## ZnFe<sub>2</sub>Se<sub>4</sub> in Fd-3m
WC results
remark: not the ground state
electronic density of states near the Fermi level (within about 0.4 eV): 0.931 states/eV per atom
spin polarization P close to the Fermi level: -70.76 %
largest local spin magnetic moment μ<sub>spin</sub>: 1.020 μB

## ordered Sr<sub>0.5</sub>Ca<sub>0.5</sub>SnO<sub>3</sub> in Fm-3m
GGA-PBEsol results
calculated bandgap: 1.44 eV

## BaSb<sub>2</sub>Te<sub>4</sub>, isolated sheet
PBE0@PBE results
calculated bandgap: 1.86 eV

## Sn in Fm-3m
SevenNet-0 (machine-learned potential) results
volume: 28.0 Å³/atom
measured: Sn (I41/amd): volume = 27.05 Å³/atom (diffraction)

## GeGa<sub>2</sub>Te<sub>4</sub> in I-4m2
GGA-PBEsol results
volume: 26.4 Å³/atom

## ScGe<sub>2</sub>SbS<sub>5</sub> in P3m1
rev-vdW-DF2 results
ΔH<sub>f</sub>: -0.81 eV per atom

## zinc-blende BAs
GGA-PBEsol results
lattice parameter a: 4.781 Å
mass per unit volume: 5.212 g cm⁻³
average nearest-neighbor distance ⟨d<sub>NN</sub>⟩: 2.070 Å
measured: a = 4.777 Å (cubic, 298 K), density = 5.22 g/cm³ (zincblende, 300 K)

## LiPdAl<sub>2</sub> in Fm-3m, at 5 GPa
r²SCAN results
bulk modulus K: 136 GPa